With HSEsol, we obtain for Sc$_{3}$AlN$_{4}$ [P-6m2] a theoretical minimum vertical band gap of 2.853 eV.

With GFN1-xTB (tight binding), we obtain for In$_{5}$GaP$_{6}$ [P3m1] (remark: without LO-TO splitting) an ω$_{max}$(Γ) of 364 cm⁻¹.

With DFT (r2SCAN), we obtain for Zn$_{6}$Te$_{5}$Se [P31m] a hole effective mass m$_{h}$* harmonically averaged over directions of 0.282 m_0.

Calculations on rock-salt tantalum monocarbide [Fm-3m] with DFT (LDA) yield a mean atomic volume of 10.7 A^3/atom. When TaC (Fm-3m) is measured, the volume is 11.04 Å³/atom (diffraction).

Calculations on MgHfTiO$_{5}$ [Amm2] with SevenNet-0 (machine-learned potential) yield a ΔH$_{f}$ of -3.18 eV atom⁻¹.

Calculations on WTeO$_{3}$Se$_{3}$ [Cmm2] (at 4 GPa) with DFT (LDA) yield a lattice parameter a of 7.653 Å, a lattice constant b of 7.512 Å, a cell parameter along the c axis of 5.905 Å, a calculated density of 5.834 g/cc, a mean distance to the closest neighbouring atom of 2.077 Å and a d$_{min}$(W–first shell) of 1.731 Å.

With DFT (PBE), we obtain for CrFeCoSi [F-43m] (at 10 GPa) a lattice parameter a of 5.574 Å, a calculated density of 7.474 g/cc, a mean distance to the closest neighbouring atom of 2.414 Å, a d$_{min}$(Si–first shell) of 2.414 Å, a longest Si–neighbour distance in the first coordination sphere of 2.414 Å and a volume change of -4.327 %.

Calculations on L10 NiCu [P4/mmm] (+1% uniaxial strain along [110], other dimensions held) with PET-OMat-S (machine-learned potential) yield a strain energy E$_{s}$ of 0.780 meV/atom and a uniaxial stress (tension positive) of 2.189 GPa.